Crystal & Space group & Case & Method & Remark & Result & experiment \\
\hline
Cd3ZnSe4 & P-43m & - & PBEsol+D3(BJ) & - & volume per atom 25.8 Å^3/atom & - \\
Na2SiO3 & Cmc21 & - & GGA-PBEsol & doubtful & directional harmonic mean hole mass ⟨1/mh*⟩⁻¹ 3.188 m_e & - \\
lutetium silver zinc phosphide (LuAgZnP2) & P3m1 & +2% uniaxial strain along [0001] & SevenNet-0+D3(BJ) (machine-learned potential) & - & total energy per atom referenced to zero strain 2.004 meV per atom; tension-positive uniaxial stress 1.762 GPa & - \\
Ge2SSe & P21/m & -1.5% uniaxial strain along [010] & GLLB-SC & - & directional harmonic mean hole mass ⟨1/mh*⟩⁻¹ 1.025 m_e & - \\
zirconium sulfide (ZrS2) & - & 2D form, +4% uniaxial strain along a shortest lattice vector & HSE & - & ionization energy 7.03 eV & - \\
indium sulfide (InS) & - & 2D form, +0.8% uniaxial strain in its plane, at right angles to a shortest lattice vector & PBE+D2 & - & ionization energy 6.34 eV & - \\
SnSi7C8 & P3m1 & - & r²SCAN & - & ΔHf -0.14 eV/atom & - \\
pyrite-type GeO2 & - & - & GGA-PBE & - & volume per atom 9.0 Å^3/atom & GeO2 (P42/mnm): volume = 9.22 Å³/atom (diffraction) \\
Hf2ZrGeS8 & P-42m & at 5 GPa & LDA & - & electron effective mass 0.21 m_e & - \\
scandium silver sulfide (ScAgS2) & R3m & - & GGA-PBEsol & - & electron effective mass 0.65 m_e & - \\
Ba2PbSnO6 & P4/mmm & - & SevenNet-l3i5 (machine-learned potential) & without LO-TO splitting & highest phonon wavenumber at q = 0 (without LO–TO splitting) 593 cm-1 & - \\
intermetallic Ba2Sn & Pnma & +4.5% uniaxial strain along [001] & GGA-PBEsol & doubtful: the gap is so narrow that the bands may be crossed or inverted & calculated band gap 0.03 eV & - \\
magnesium zinc oxide (MgZnO2) & P4/mmm & - & GGA-PBE & - & directional harmonic mean hole mass ⟨1/mh*⟩⁻¹ 0.742 m_e & - \\
intermetallic NbWAl10 & P312 & - & GGA-PBEsol & - & volume per atom 15.6 Å^3/atom & - \\
gallium aluminum nitride (GaAlN2) & Cm & - & GGA-PBE & - & calculated band gap 2.94 eV & - \\
lithium iron nickel oxide (Li2FeNiO4) & I-4m2 & -1.6% biaxial strain in the (110) plane & SevenNet-0 (machine-learned potential) & - & total energy per atom referenced to zero strain 2.410 meV per atom; mean in-plane stress σ∥ (positive = tensile) -2.729 GPa & - \\